Simulation summary

crystal; space group; case; method; remark; result; expt.
cadmium zirconate; R-3, rhombohedral; -; DFT-HSE06; -; calculated lowest direct bandgap 4.962 eV; -
IrPtTi6; Pm-3, cubic; -; SevenNet-l3i5 (machine-learned potential); -; "Hill-averaged shear modulus GH 38.84 GPa; E_Hill 108.3 GPa; C11 231.8 GPa; C12 141.5 GPa; C44 35.12 GPa; ν (Hill average) 0.395"; -
CrCu5; Cmmm, orthorhombic; using the CrPt5 cell parameters; DFT-r2SCAN; -; total magnetic moment per atom 0.73 μB/atom; -
Nb5Zr2; I4/mmm, tetragonal; -; SevenNet-0 (machine-learned potential); -; "C11 172.0 GPa; C12 129.3 GPa; C13 128.7 GPa; C33 151.2 GPa; C44 -3.03 GPa"; -
Sn2PtS4Se2; C2/m; -; r2SCAN+D3(BJ); -; electron effective mass 0.35 m₀; -
CoRh2; C2/m, monoclinic; -; DFT-PBEsol; -; volume 12.7 Å³/atom; -
hafnium(III) nitride; P-62m, hexagonal; biaxially strained by -1.5% in the (0001) plane; MS2; doubtful: the average over energy may be far from the value at the Fermi level itself, and can even change the other way; near-Fermi-level density of states (DOS, window half-width ≈ 0.2 eV) 0.528 states/eV per atom; -
Zr6GeSb2; P-6; -; DFT-PBEsol; -; "near-Fermi-level density of states (DOS, window half-width ≈ 0.4 eV) 0.628 states/eV per atom; energy per atom referenced to the P-62m-ordered phase with 50% unlike pairs 72.34 meV atom⁻¹"; -
F5In2Pd; P4/mmm, tetragonal; biaxially strained by -1% in the (001) plane; DFT-PBEsol; -; "index of refraction n for 193 nm light 1.371; Im(ñ) at 193 nm 1.497"; -
CH8AsN3O4; P2_1/c, monoclinic; -; HSE06+D3; -; calculated energy band gap 5.75 eV; -
AgAl2AuO4; P-6m2, hexagonal; -; DFT (LDA); -; calculated lowest direct bandgap 1.708 eV; -
Co7SnAl4; P-3m1; -; SevenNet-l3i5 (machine-learned potential); -; "C44 47.27 GPa; ν (Hill average) 0.391; polycrystalline longitudinal elastic wave velocity vl 5.517 km/s; transverse elastic wave velocity in the polycrystal 2.338 km/s; Debye characteristic temperature from elastic data 339.3 K"; -
titanium(IV) selenide; P6_3mc, hexagonal; biaxially strained by -3% in the (0001) plane; DFT (LDA); -; "near-Fermi-level density of states (DOS, window half-width ≈ 0.2 eV) 0.366 states/eV per atom; strain energy per atom 17.56 meV atom⁻¹; mean biaxial stress (tension positive) -4.500 GPa"; -
C16H30Si2; P-1, triclinic; pressurized to 2 GPa; HSE06+D3(BJ); doubtful; electron effective mass 3.51 m₀; -
C2HfTi2; P3m1, trigonal; -; DFT (LDA); -; near-Fermi-level density of states (DOS, window half-width ≈ 0.2 eV) 0.395 states/eV per atom; -
V3Se2Te4; P3m1; on the lattice of Mo3Se2Te4; SCAN; -; total magnetic moment per atom 0.35 μB/atom; -
In2NbO8Sb; P2, monoclinic; -; WC; -; electron effective mass 0.36 m₀; -
ordered Hg0.125Mg0.875S0.75Se0.25; P3m1, trigonal; -; DFT-PBEsol; -; heat of formation -1.21 eV atom⁻¹; -
ordered Hg0.125Cd0.375Zn0.5Te; R3m, rhombohedral; -; DD-r2SCANH; -; calculated energy band gap 1.27 eV; -
CrCu2Se4Si; Pmn2_1, orthorhombic; biaxially strained by +3.6% in the (100) plane; PET-OMat-S (machine-learned potential); -; volume 22.8 Å³/atom; -
Ca3Ga3O14Sn2V; P321, trigonal; -; DD-r2SCANH; -; "strong-absorption onset (α = 10 μm⁻¹) 4.366 eV; R at 589 nm 10.44 %; index of refraction n for 589 nm light 1.955; index of refraction n for 193 nm light 2.176; Im(ñ) at 193 nm 0.513"; -
PbS2Sn4Te3; I4/mmm, tetragonal; -; DFT-PBEsol; without LO-TO splitting; highest optical phonon frequency at Γ 201 cm-1; -
GeLa2Lu2OSi; I4mm, tetragonal; -; HISS; -; calculated energy band gap 0.00 eV; -
C24H16F4I2N2; P-1; +1.2% uniaxial strain along [010]; rVV10; -; "a 6.115 angstrom; lattice constant b 9.233 angstrom; lattice parameter c 10.81 angstrom; density ρ 2.036 g/cm³; average nearest-neighbor distance 1.244 angstrom; minimum first-shell coordination distance d_min of C 1.088 angstrom"; C24H16F4I2N2 (P-1): a = 6.899, b = 9.007, c = 10.535 Å (single crystal, 173 K, single-crystal X-ray diffraction, on the paper's own axes)
FePtSe4; P2_1/c, monoclinic; -; DFT-PBEsol; doubtful; lowest optical phonon frequency at Γ (imaginary shown as negative) 69.11 cm-1; -
Ni2Ge; P-62m; -; DFT-PBEsol; -; heat of formation -0.35 eV atom⁻¹; Ni2Ge (Pnma): formation enthalpy = -26.3 kcal/mol (298 K)
Ca2CrP3; P-1; -2% biaxial strain in the (001) plane; DFT-r2SCAN; -; volume 19.9 Å³/atom; -
BiLa2O4Te2Y; Amm2, orthorhombic; -; DFT-PBEsol; -; volume 20.4 Å³/atom; -
C7H4NiO2S7; C2/c, monoclinic; -; vdW-DF-cx; -; electron effective mass 3.73 m₀; -
CdNi5P; P4/mmm, tetragonal; -; DFT-r2SCAN; -; heat of formation -0.19 eV atom⁻¹; -
CNNb2W2; P3m1, trigonal; -; OFR2; -; heat of formation -0.40 eV atom⁻¹; -
Cu3Fe4O12Y; Im-3, cubic; parallel spin alignment; mBEEF; -; "near-Fermi-level density of states (DOS, window half-width ≈ 0.4 eV) 0.314 states/eV per atom; spin polarization P close to the Fermi level -19.43 %; maximum local spin moment 3.174 μ_B"; -